[PBEsol] HgS5Zn4 in R3m, rhombohedral: C13 = 47.89 GPa, C33 = 138.0 GPa, C44 = 25.61 GPa, isotropic Poisson ratio (VRH) = 0.325, longitudinal wave velocity of the polycrystalline aggregate = 4.701 km/s, transverse sound velocity v_t of the polycrystalline aggregate = 2.392 km/s
[PBEsol] Al2As3In2Sb in P-4m2, tetragonal, +1.5% uniaxial strain along [001]: calculated band gap = 0.21 eV
[r²SCAN+D3(BJ)] STeW in Pm, monoclinic: a-axis length = 5.721 Å, unit-cell edge length b = 3.341 Å, c = 7.119 Å, crystallographic density D_x = 8.501 g/cc, mean NN distance = 2.501 Å, average distance between S and its 3 nearest neighbours = 2.402 Å
[r²SCAN] BrCl2F4IK4 in Amm2, orthorhombic, -4.5% biaxial strain in the (001) plane, other dimensions held (remark: without LO-TO splitting): highest Γ-point phonon frequency = 371 cm-1
[r²SCAN] B2NP in I-42d, tetragonal: formation enthalpy = -0.46 eV per atom
[r²SCAN] CaH4Pt in Immm, orthorhombic: directionally averaged hole effective mass (harmonic mean) = 0.767 m0
[vdW-DF2] AlO6Pb2Ta in Fm-3m, cubic: formation enthalpy = -2.55 eV per atom
[r²SCAN+D3(BJ)] CaAl2Se4 in I-4: static relative permittivity = 9.9
[HSE06] CdNiPtZn in I-4m2, tetragonal: DOS within ~0.2 eV of E_F = 0.256 states/eV per atom, Fermi velocity averaged over the Fermi surface = 10.11 10⁵ m/s
[MACE-MPA-0 (machine-learned potential)] AlB2-type yttrium diboride: mean atomic volume = 11.9 Å³/atom [expt.: volume = 11.98 Å³/atom (diffraction)]
[HSE06] LiAgS in Cmme: calculated band gap = 2.72 eV
[HISS] tetragonal silver indium disulfide, +2% uniaxial strain along [100]: calculated minimum direct energy gap = 2.086 eV, total energy per atom referenced to zero strain = 0.945 meV atom⁻¹, σ_uniaxial (tensile > 0) = 0.632 GPa [expt.: unstrained AgInS2 (tetragonal chalcopyrite, I-42d): band gap = 1.87 eV]
[PBEsol] Ta5W in P-3m1, trigonal, at 16 GPa: DOS within ~0.2 eV of E_F = 1.009 states/eV per atom
[r²SCAN] CuHfSc in P4/nmm, tetragonal, on the lattice of HfTiCu: near-E_F spin polarization = -5.81 %
[r²SCAN] Ga2PdPtTi2 in P-6m2, hexagonal, at 8 GPa: lowest ω_opt(Γ) (< 0 if imaginary) = 83.81 cm-1
[rev-vdW-DF2] AlSiTe in R-3m: formation enthalpy = -0.25 eV per atom
[PBEsol] WNi3 in P63/mmc: C33 = 482.0 GPa, C44 = 84.61 GPa, isotropic Poisson ratio (VRH) = 0.325, longitudinal wave velocity of the polycrystalline aggregate = 5.623 km/s, transverse sound velocity v_t of the polycrystalline aggregate = 2.864 km/s, Debye temperature from elastic wave velocities = 422.9 K
[mBEEF] Ag2CaTe2 in P-3m1, trigonal, on the lattice of SrAg2Te2: calculated band gap = 1.42 eV
[r²SCAN] AlNiRuTa in F-43m, cubic (remark: without LO-TO splitting): highest Γ-point phonon frequency = 299 cm-1
[SevenNet-0 (machine-learned potential)] AsCdPSn in Cc, monoclinic: B_0 = 50 GPa
[r²SCAN] Cs4STe in R-3m: formation enthalpy = -1.22 eV per atom
[optPBE-vdW] In4Bi3N in P-43m: calculated band gap = 0.00 eV
[r²SCAN-L] Cu2CdGeTe4 in I-42m: formation enthalpy = -0.21 eV per atom
[PBEsol] Be3Te4Zn in P-43m, cubic: max. Γ phonon freq. (computed cell) = 500.2 cm-1, formation energy referenced to the F-43m phases of ZnTe and BeTe = 16.82 meV atom⁻¹